Computed values

ordered AlP₀.₅Sb₀.₅ in R3m by PET-MAD-S 1.6 (machine-learned potential) => ΔHf -0.40 eV/atom
ordered Cs₀.₅Rb₀.₅Cl in P4/mmm by r2SCAN meta-GGA (remark: doubtful: it includes the strain energy of another functional's geometry) => formation energy referenced to the Pm3̄m phases of RbCl and CsCl 12.20 meV atom⁻¹
Al₃AsGa₂P₄ in Cm, (010)-oriented surface, 5.8 Å thick film by DFT (PBEsol) => mean nearest-neighbour distance 2.351 Å, film thickness (nucleus to nucleus) 4.487 Å, min. internuclear distance 2.319 Å
Ga2PAs in Cm, neutral H interstitial, under -0.75% of biaxial strain in the (11-20) plane ({110} on the underlying cubic axes), 36-atom cell by DFT (PBEsol) => largest atomic shift in the host crystal 0.472 Å
Tl2O in R-3m by rVV10 => average volume per atom 23.9 Å^3/atom; vs lab value: volume 22.51 Å³/atom (diffraction)
Sr3Hg2 in P4/mbm, (100) surface, 13.7 Å film by r²SCAN+SOC (remark: doubtful: it includes the strain energy of another functional's geometry) => E_surf 0.55 J/m²
zinc-blende SiGe in F-43m by optB88-vdW (remark: doubtful: it includes the strain energy of another functional's geometry) => ΔHf 0.05 eV/atom
As₄B₈BiSb₃ in I4̄m2 by PET-OMat-S (machine-learned potential) => average volume per atom 16.4 Å^3/atom
D019 Ti3In in P63/mmc, (0001) surface, 4.7 Å film by DFT (PBE) (remark: doubtful: it includes the strain energy of another functional's geometry) => E_surf 1.59 J/m²
Pt2Al3 in P-3m1, (10-10) surface, 14.6 Å film by PW91 => density of states within about 0.2 eV of the Fermi energy 0.232 states/eV per atom
CdHgMg₂Te₄ in Cm, (010)-oriented surface, 9.3 Å thick film by DFT (PBE) => electron affinity 3.92 eV
Al₃AsSb₂ in P3m1, Ge_Sb defect (site 2 of 2), x_Ge = 12.5% by DFT-LDA => theoretical max. energy gap near EF 0.449 eV, theoretical energy gap between occupied and unoccupied states 0.000 eV
Cu2O in Pn-3m, neutral F interstitial, 24-atom cell, O-rich by DFT (PBEsol) => E_f -1.74 eV
In₂N₃Y in Immm, (010)-oriented surface, 9.7 Å thick film by vdW-DF-C09 => electron affinity 3.72 eV
ordered Ge₁.₅Si₁.₅N₄ in C2, In_Si defect (site 2 of 2), 1/6 substitution by DFT-LDA => substitutional energy 4.38 eV
As₂CdHfO₈ in I4̄m2 by DFT (PBEsol) => lattice parameter a 6.904 Å, unit-cell edge length c 6.180 Å